{"compound": "pyrochlore Cd2Os2O7", "method": "a Pourbaix diagram (r²SCAN, with tabulated energies of ions and oxides)", "peak dissolved plus gaseous atom fraction on an O- and H-free basis for 5 ≤ pH ≤ 9 and 0.6 ≤ E ≤ 1 V [%]": 100, "V(O-containing solid products)/V(parent) at the parent's least stable point for pH = 5 to 9 and E = 0.6 to 1 V": 0.0, "max. ΔG_pbx (pH 5 to 9, 0.6 to 1 V) [eV per atom]": 0.12, "log₁₀ S_max (solubility S in mol kg⁻¹, pH 5 to 9, E = 0.6 to 1 V)": 0.00}
{"compound": "tetragonal perovskite PbTiO3", "method": "a Pourbaix diagram (r²SCAN+rVV10, with tabulated energies of ions and oxides)", "peak dissolved plus gaseous atom fraction on an O- and H-free basis for 5 ≤ pH ≤ 9 and 0.6 ≤ E ≤ 1 V [%]": 50, "V(O-containing solid products)/V(parent) at the parent's least stable point for pH = 5 to 9 and E = 0.6 to 1 V": 0.5, "max. ΔG_pbx (pH 5 to 9, 0.6 to 1 V) [eV per atom]": 0.03, "log₁₀ S_max (solubility S in mol kg⁻¹, pH 5 to 9, E = 0.6 to 1 V)": -2.5}
{"compound": "Pb2(PO4)I", "space_group": "P-1, no. 2", "method": "a Pourbaix diagram (r²SCAN, with tabulated energies of ions and oxides)", "peak dissolved plus gaseous atom fraction on an O- and H-free basis for 5 ≤ pH ≤ 9 and 0.6 ≤ E ≤ 1 V [%]": 100, "V(O-containing solid products)/V(parent) at the parent's least stable point for pH = 5 to 9 and E = 0.6 to 1 V": 0.7, "max. ΔG_pbx (pH 5 to 9, 0.6 to 1 V) [eV per atom]": 0.04, "log₁₀ S_max (solubility S in mol kg⁻¹, pH 5 to 9, E = 0.6 to 1 V)": 0.00}
{"compound": "scheelite-type PbMoO4", "method": "a Pourbaix diagram (r²SCAN+rVV10, with tabulated energies of ions and oxides)", "peak dissolved plus gaseous atom fraction on an O- and H-free basis for 5 ≤ pH ≤ 9 and 0.6 ≤ E ≤ 1 V [%]": 0.0, "V(O-containing solid products)/V(parent) at the parent's least stable point for pH = 5 to 9 and E = 0.6 to 1 V": 0.0, "max. ΔG_pbx (pH 5 to 9, 0.6 to 1 V) [eV per atom]": 0.00, "log₁₀ S_max (solubility S in mol kg⁻¹, pH 5 to 9, E = 0.6 to 1 V)": -8.0}